{"compound": "LaSc2O4", "space_group": "R-3m", "method": "DFT-r2SCAN", "E_form [eV/atom]": -3.51}
{"compound": "AgMg4In4SnTe12", "space_group": "C2", "method": "r2SCAN+rVV10", "magnetic moment [μ_B/atom]": 0.00}
{"compound": "TlNbO3", "space_group": "P1", "system": "(102) surface", "method": "DFT-r2SCAN", "remark": "perhaps lowered by a distortion", "specific surface energy [J m⁻²]": 0.68}
{"compound": "Fe13Co3(211) surface", "space_group": "P4/mmm", "method": "DFT-r2SCAN", "specific surface energy [J m⁻²]": 2.74}
{"compound": "HfGe", "space_group": "P2_1/m", "measured": "HfGe (Pnma): band gap 0 eV (metallic, no gap)", "method": "DFT-r2SCAN", "calculated E_gap [eV]": 0.00}
{"compound": "ScP2O2N3", "space_group": "P2_1/c", "method": "DFT-r2SCAN", "G-modulus [GPa]": 87, "modulus of elasticity [GPa]": 218}
{"compound": "ZnAl2SnP4", "space_group": "I-4", "method": "DFT-HSE06", "calculated minimum direct band gap [eV]": 2.16}
{"compound": "LiBiO2(OH)2", "space_group": "C2/c", "method": "r2SCAN+rVV10", "bulk elastic modulus [GPa]": 52}
{"compound": "FeW4(N2)2(N3)22Br", "space_group": "P1", "method": "r2SCAN+rVV10", "magnetic moment [μ_B/atom]": 0.00}
{"compound": "Cu2WTe4(001) surface", "space_group": "P-42_1c", "method": "r2SCAN+rVV10", "IP [eV]": 4.76}
{"compound": "monoclinic lanthanum vanadate", "system": "H at an interstitial site (H_i)", "method": "derived from HSE06, and from the study of a defect (r2SCAN, against HSE06's band edges)", "defect formation energy of hydrogen in the +1 charge state at the hydrogen donor transition level [eV]": 1.44}
{"compound": "Ti3GeSi2", "space_group": "Pnma", "method": "DFT-r2SCAN", "magnetic moment [μ_B/atom]": 0.00}
{"compound": "TiSn3F12", "space_group": "P-1", "method": "DFT-r2SCAN", "V/N [Å^3/atom]": 15.2}
{"compound": "RbSc7Ta2B16O2", "space_group": "P-6m2", "method": "r2SCAN+rVV10", "G-modulus [GPa]": 168, "modulus of elasticity [GPa]": 393}
{"compound": "Ba2Zr3Ir7Pt2Al5", "space_group": "Amm2", "method": "DFT-r2SCAN", "magnetic moment [μ_B/atom]": 0.00}
{"compound": "Eu3Pt2", "space_group": "R-3", "method": "DFT-r2SCAN", "density [g/cm3]": 10.44, "energy above the convex hull of competing phases [meV/atom]": -13, "cohesive energy Ec [eV/atom]": 4.53, "density of states at the Fermi level [per eV per atom]": 0.69}
{"compound": "LiCa2Mg2AlN4", "space_group": "C2/m", "method": "DFT-r2SCAN", "calculated minimum direct band gap [eV]": 2.87}
{"compound": "NaZr2N3", "space_group": "I4/mmm", "method": "DFT-HSE06", "calculated E_gap [eV]": 2.42}
{"compound": "SiH2S(013) surface", "space_group": "Amm2", "method": "r2SCAN+rVV10", "specific surface energy [J m⁻²]": 0.16}
{"compound": "LiMgMnIn13GaAs16(010) surface", "space_group": "P1", "method": "r2SCAN+rVV10", "specific surface energy [J m⁻²]": 0.70}
{"compound": "Ti5VC3", "space_group": "C2/m", "method": "DFT-r2SCAN", "V/N [Å^3/atom]": 12.7}
{"compound": "Mn5FeCr6N12", "space_group": "P4/mmm", "system": "neutral N vacancy (VN)", "method": "DFT-r2SCAN", "change in total cell magnetization due to one vacancy [μB]": 0.36}
{"compound": "CoNi4Cu11", "space_group": "P4/mmm", "method": "DFT-r2SCAN", "bulk elastic modulus [GPa]": 180}
{"compound": "HgCd6Te7", "space_group": "R3", "method": "DD-r2SCANH with spin-orbit coupling", "excess of the smallest direct bandgap over the fundamental bandgap at the DD-r2SCANH level [eV]": 0.00}
{"compound": "ordered Ta0.5Nb0.5(101) surface", "space_group": "P4_2/mmc", "method": "DFT-r2SCAN", "specific surface energy [J m⁻²]": 2.40}
{"compound": "wolframite-type NiMoO4", "space_group": "P2/c", "method": "r2SCAN+U+rVV10", "V/N [Å^3/atom]": 10.5}
{"compound": "Ta3Au4N2", "space_group": "P6_3/mmc", "method": "DFT-r2SCAN", "density [g/cm3]": 17.22, "energy above the convex hull of competing phases [meV/atom]": 48, "cohesive energy Ec [eV/atom]": 5.80, "density of states at the Fermi level [per eV per atom]": 0.19}
{"compound": "La2HgO2Te2(104) surface", "space_group": "P4_2/nmc", "method": "DFT-r2SCAN", "specific surface energy [J m⁻²]": 0.50}
{"compound": "silver permanganate", "space_group": "I4_1/a", "method": "DFT-r2SCAN", "E_form [eV/atom]": -0.96}
{"compound": "Na6Nb5MoOF35", "space_group": "P1", "method": "optB86b-vdW", "V/N [Å^3/atom]": 14.4}
{"compound": "ScNiAl", "space_group": "Cmcm", "method": "DFT-r2SCAN", "magnetic moment [μ_B/atom]": 0.00}
{"compound": "BaY4AcO8", "space_group": "Pmn2_1", "method": "DFT-r2SCAN", "E_form [eV/atom]": -3.54}